With DFT (PBEsol), we obtain for Heusler MgNi2In (remark: without LO-TO splitting) a highest phonon wavenumber at q = 0 (without LO–TO splitting) of 288 1/cm.
Calculations on TaW2 (I4/mmm) (on the lattice of TaNi2) with EAM (force field) (remark: doubtful: it relaxed to a cell whose proportions differ from the given one's by over 8%; without LO-TO splitting) yield a highest phonon wavenumber at q = 0 (without LO–TO splitting) of 254 1/cm.
Calculations on hcp cadmium (P63/mmc) (uniaxial strain ∥ [0001]: +0.8%) with PET-OMat-S (machine-learned potential) (remark: without LO-TO splitting) yield a highest phonon wavenumber at q = 0 (without LO–TO splitting) of 97 1/cm.
Calculations on tetragonal GaBP2 (P-4m2) (at a pressure of 1.5 GPa) with DFT (PBEsol) (remark: without LO-TO splitting) yield a highest phonon wavenumber at q = 0 (without LO–TO splitting) of 683 1/cm.
Calculations on half-Heusler titanium cobalt antimonide (-1.2% (001) biaxial strain) with DFT (PBEsol) (remark: without LO-TO splitting) yield a highest phonon wavenumber at q = 0 (without LO–TO splitting) of 275 1/cm. Experimentally, unstrained TiCoSb (half-Heusler, F-43m) has a highest zone-centre phonon of 264 cm⁻¹ (300 K, Raman spectroscopy).
With DFT (PBE), we obtain for hcp Re (P63/mmc) (-1.2% biaxial strain in the (0001) plane) (remark: without LO-TO splitting) a highest phonon wavenumber at q = 0 (without LO–TO splitting) of 116 1/cm.
With vdW-DF-cx, we obtain for HfSnC2 (P-4m2) (remark: without LO-TO splitting) a highest phonon wavenumber at q = 0 (without LO–TO splitting) of 654 1/cm.
Calculations on trigonal WSi3C4 (P3m1) with GFN1-xTB (tight binding) (remark: without LO-TO splitting) yield a highest phonon wavenumber at q = 0 (without LO–TO splitting) of 768 1/cm.